First-principles data

We ran BLYP on Ru₂Co₃PtAl₆ intermetallic (space group #123) and found that its mean density of states in a window of roughly ±0.4 eV centred on EF is 0.514 states/eV per atom, its degree of spin polarisation around EF is 3.17 % and its largest local magnetic moment (spin contribution) is 0.299 Bohr magnetons. When KHgBr3 (space group Pm-3m) is calculated with DFT-PBEsol, the lowest zone-centre optic mode frequency (negative when imaginary) is -38.30 cm⁻¹. When CaGeS₂ (space group #227) is calculated with vdW-DF3-opt2 (remark: without LO-TO splitting), the maximum zone-center phonon frequency (no LO-TO splitting) is 259 cm⁻¹. We ran TM on Ta₄AuC₂As (space group #187) ((0001) biaxial strain, ε = +1.6%) and found that its mean density of states in a window of roughly ±0.2 eV centred on EF is 0.332 states/eV per atom, its strain energy is 6.870 meV atom⁻¹ and its mean in-plane stress σ∥ (positive = tensile) is 5.264 GPa. Experiment gives V3Si (Pm-3n) a = 4.722 Å (A15) and a density of 5.67 g/cm³ (X-ray). We ran DFT-PBEsol on A15 V₃Si (space group #223) and found that its lattice parameter along the a axis is 4.664 Å, its ρ is 5.924 g/cm³ and its ⟨dNN⟩ is 2.401 Å. We ran OFR2 on ordered Hf₀.₂₅Ti₀.₂₅Zr₀.₅Se₀.₅Te₁.₅ (space group #1) and found that its computed E_gap is 0.00 eV. We ran DFT (r2SCAN) on ZnBi₂ intermetallic (space group #164) ([11̄00], [0001] shear strain component = +3.6%) and found that its ⟨vF⟩ is 7.577 10⁵ m/s and its tangential stress is 0.348 GPa. When BaScSnF (barium scandium tin fluoride) (space group #129) is calculated with SevenNet-0 (machine-learned potential) (remark: doubtful: it relaxed to a cell whose proportions differ from the given one's by over 8%; without LO-TO splitting), the maximum zone-center phonon frequency (no LO-TO splitting) is 214 cm⁻¹. We ran SOGGA on orthorhombic SiS2 (space group Ibam) (+1% uniaxial strain along [001]) and found that its computed lowest direct band-gap energy E_dir is 3.292 eV. When Cs₂PbZn₂S₄ (cesium lead zinc sulfide) (space group #12) ((001) biaxial strain, ε = -0.8%) is calculated with hybrid DFT (HSE06), the photon energy at which the absorption coefficient reaches 10 μm⁻¹ is 3.845 eV, the R at 589 nm is 17.38 %, the RI at 589 nm is 2.430, the k (589 nm) is 0.000, the RI at 193 nm is 1.890 and the k (193 nm) is 1.529. We ran r²SCAN+D3(BJ) on YLu₃Cu₄C₄ (yttrium lutetium copper carbide) (space group #65) and found that its volume is 14.8 Å³/atom. When TaPd₇ intermetallic (space group #139) is calculated with EAM (force field), the volume is 15.2 Å³/atom. When Cd₆SSe₂Te₃ (space group #25) is calculated with Stillinger-Weber (force field), the Hill-averaged shear modulus GH is 24.96 GPa, the Hill-averaged Young's modulus is 63.80 GPa, the VRH Poisson's ratio is 0.278, the speed of sound (longitudinal, polycrystalline) is 3.769 km/s, the vt (polycrystal) is 2.089 km/s and the elastic Debye temperature θD is 222.5 K. When Hf₈NiGe₃ (hafnium nickel germanide) (space group #89) is calculated with TM, the mean density of states in a window of roughly ±0.4 eV centred on EF is 0.799 states/eV per atom. When Sc₄PSeS₂ (space group #10) ((100) biaxial strain, ε = +2%) is calculated with DFT (r2SCAN), the volume is 19.2 Å³/atom. We ran TPSSh on Lu₂S₂Te (space group #71) and found that its computed lowest direct band-gap energy E_dir is 2.819 eV. When Ti₄CrMoCo₂ intermetallic (space group #123) is calculated with LAK, the mean density of states in a window of roughly ±0.2 eV centred on EF is 0.724 states/eV per atom, the degree of spin polarisation around EF is -16.54 % and the largest local magnetic moment (spin contribution) is 2.790 Bohr magnetons. We ran DFT-PBEsol on SrNb2O6 (space group P-31m) (-2.4% biaxial strain in the (0001) plane) and found that its mean in-plane stress σ∥ (positive = tensile) is -7.499 GPa. We ran DFT (r2SCAN) on Ti₅VSn₂O₂ (titanium vanadium tin oxide) (space group #38) (P = 6 GPa) and found that its mean density of states in a window of roughly ±0.2 eV centred on EF is 0.630 states/eV per atom. When Rb₂Al₂PbSn intermetallic (space group #99) ([110], [001] shear strain component = +4.5%) is calculated with DFT (r2SCAN) (remark: doubtful), the mean density of states in a window of roughly ±0.2 eV centred on EF is 0.156 states/eV per atom. Experiment gives unstrained Rh (Fm-3m) a band gap of 0 eV (a metal, no gap). When face-centered cubic Rh (under uniaxial strain of +2% in the [110] direction, other dimensions fixed) is calculated with hybrid DFT (HSE06), the computed E_gap is 0.00 eV. When NaIBr2 (space group R-3m) is calculated with PET-OMat-S (machine-learned potential), the volume is 39.7 Å³/atom. When BaPtSi3 (I4mm) is measured, the band gap is 0 eV (a metal, no gap). We ran hybrid DFT (HSE06) on BaPtSi₃ (barium platinum silicide) (space group #107) and found that its computed E_gap is 0.00 eV. We ran DFT-PBEsol on RbBiSTe (space group #160) and found that its electron effective mass is 0.16 m_0. When SnC (tin carbide) (space group #186) (under uniaxial strain of +1.6% in the [112̄0] direction, other dimensions fixed) is calculated with SevenNet-0 (machine-learned potential), the strain energy is 3.421 meV atom⁻¹ and the axial stress under uniaxial loading (tensile positive) is 4.128 GPa. In the lab, CuBS2 (I-42d) shows an optical gap of 3.61 eV (at an unstated temperature, by diffuse reflectance, on a powder). When chalcopyrite CuBS₂ ((100) biaxial strain, ε = -0.8%) is calculated with hybrid DFT (HSE06), the computed E_gap is 2.71 eV. We ran SOGGA11 on TaCoPtAl5 (space group Pmm2) (remark: without LO-TO splitting) and found that its maximum zone-center phonon frequency (no LO-TO splitting) is 368 cm⁻¹. We ran DFT (r2SCAN) on Cu2SiTe3 (space group Imm2) (at 2 GPa) and found that its elastic Debye temperature θD is 248.4 K. When ScTiCu intermetallic (space group #189) is calculated with hybrid DFT (HSE06), the computed E_gap is 0.00 eV. When VGe2 (space group Fddd) is calculated with DFT-PBEsol, the volume is 15.4 Å³/atom. When XeC2O4F2 (space group C2/m) is calculated with rMS-RPBEl, the electron effective mass is 2.66 m_0. We ran optB88-vdW on V₂Cu₃Pd₃ intermetallic (space group #69) and found that its total magnetic moment per atom is 0.66 μB/atom.